DFT results

MgIn$_{2}$SnAs$_{4}$ [I-42m, No. 121] by r2SCAN+rVV10 → E$_{f}$ -0.4 eV per atom
Ca$_{2}$NiCu [R3m, No. 160] by r2SCAN+rVV10 → E$_{f}$ -0.1 eV per atom
C$_{20}$H$_{10}$BF$_{2}$N$_{3}$S$_{4}$ [P-1, No. 2] by r2SCAN+rVV10 → E$_{f}$ -0.1 eV per atom
Ba$_{2}$Ir$_{0.467}$Sn$_{0.533}$O$_{4}$ [I4/mmm, No. 139], chemically disordered alloy by r²SCAN → E$_{f}$ -2.4 eV per atom
Cu$_{2}$Cd$_{0.25}$Mn$_{0.75}$SiSe$_{4}$ [Pmn2$_{1}$, No. 31], chemically disordered alloy by r²SCAN → E$_{f}$ -0.5 eV per atom
MgZnBi [C2/m, No. 12] by r2SCAN+rVV10 → E$_{f}$ 0.0 eV per atom
C$_{12}$H$_{10}$MgO$_{5}$S [C2/c, No. 15] by r2SCAN+rVV10 → E$_{f}$ -0.5 eV per atom
NbS0.75Se2.25 [P21/m], random alloy by r2SCAN+rVV10 → E$_{f}$ -0.8 eV per atom
In$_{2}$Si$_{0.5}$Ge$_{1.5}$O$_{7}$ [C2/m, No. 12], chemically disordered alloy by r²SCAN → E$_{f}$ -2.0 eV per atom
NiNb$_{3}$S$_{6}$ [P6$_{3}$22, No. 182] by r²SCAN → E$_{f}$ -1.2 eV per atom
ordered Hf$_{0.5}$Ti$_{0.5}$O$_{2}$ [P2/c, No. 13] by r²SCAN → E$_{f}$ -3.5 eV per atom; vs expt.: HfTiO4 (orthorhombic alpha-PbO2 type, disordered, Pbcn): formation enthalpy -2034 kJ/mol (powder, 298 K, oxide-melt solution calorimetry with tabulated oxide enthalpies)
Be$_{2}$Ge$_{2}$AsP$_{3}$ [C2, No. 5] by r²SCAN → E$_{f}$ -0.3 eV per atom
orthorhombic-I ZrO$_{2}$ by r²SCAN → E$_{f}$ -3.7 eV per atom; vs expt.: ZrO2 (phase not stated): formation enthalpy -1097 kJ/mol (298 K)
LaTi0.5Cr1.5Al20 [Fd-3m], random alloy by r²SCAN → E$_{f}$ -0.2 eV per atom
Pd0.5Zn0.5Cu [Pm-3m], random alloy by r²SCAN (remark: The cell didn't keep the structure that is given, since its atoms lie 0.38 Å (rms) from their sites and it was strained by 12%, so its values are those of a distorted form) → E$_{f}$ -0.2 eV per atom
YV0.25As0.75O4 [I41/amd], random alloy by r²SCAN → E$_{f}$ -2.8 eV per atom
W$_{3.75}$Ta$_{1.25}$Si$_{3}$ [I4/mcm, No. 140], chemically disordered alloy by r²SCAN → E$_{f}$ -0.3 eV per atom
In$_{3}$SbTe$_{2}$ [Immm, No. 71] by r2SCAN+rVV10 → E$_{f}$ -0.3 eV per atom
Hf$_{0.233}$Mg$_{0.767}$Rh [Pm-3m, No. 221], chemically disordered alloy by r²SCAN → E$_{f}$ -0.7 eV per atom
In0.754Ga0.246P [F-43m], random alloy by r2SCAN+rVV10 → E$_{f}$ -0.4 eV per atom
KScGe$_{2}$Br$_{8}$ [P-1, No. 2] by r2SCAN+rVV10 → E$_{f}$ -1.2 eV per atom
GdSnO [P4/nmm, No. 129] by r²SCAN → E$_{f}$ -2.3 eV per atom
InP$_{0.244}$As$_{0.756}$ [F-43m, No. 216], chemically disordered alloy by r2SCAN+rVV10 → E$_{f}$ -0.4 eV per atom
CdSn$_{0.35}$Ge$_{0.65}$As$_{2}$ [I-42d, No. 122], chemically disordered alloy by r2SCAN+rVV10 → E$_{f}$ -0.1 eV per atom
Y$_{0.75}$Gd$_{0.25}$TiO$_{3}$ [Pnma, No. 62], chemically disordered alloy by r2SCAN+U → E$_{f}$ -3.6 eV per atom
Ag$_{2}$Te$_{2}$O$_{5}$ [Ima2, No. 46] by r2SCAN+rVV10 → E$_{f}$ -0.8 eV per atom
MoSe$_{1.25}$S$_{0.75}$ [P6$_{3}$/mmc, No. 194], chemically disordered alloy by r2SCAN+rVV10 → E$_{f}$ -0.8 eV per atom
Mo0.733Mn0.267B [Cmcm], random alloy by r²SCAN → E$_{f}$ -0.5 eV per atom
Ba$_{0.892}$Ca$_{0.108}$O [Fm-3m, No. 225], chemically disordered alloy by r²SCAN → E$_{f}$ -2.8 eV per atom
orthorhombic perovskite CaCoO$_{3}$ by r2SCAN+U → E$_{f}$ -1.9 eV per atom
V$_{0.35}$Ti$_{0.65}$O$_{2}$ [Pnma, No. 62], chemically disordered alloy by r2SCAN+U → E$_{f}$ -2.9 eV per atom
Bi$_{0.5}$Sb$_{0.5}$O$_{2}$ [C2/c, No. 15], chemically disordered alloy by r²SCAN → E$_{f}$ -1.3 eV per atom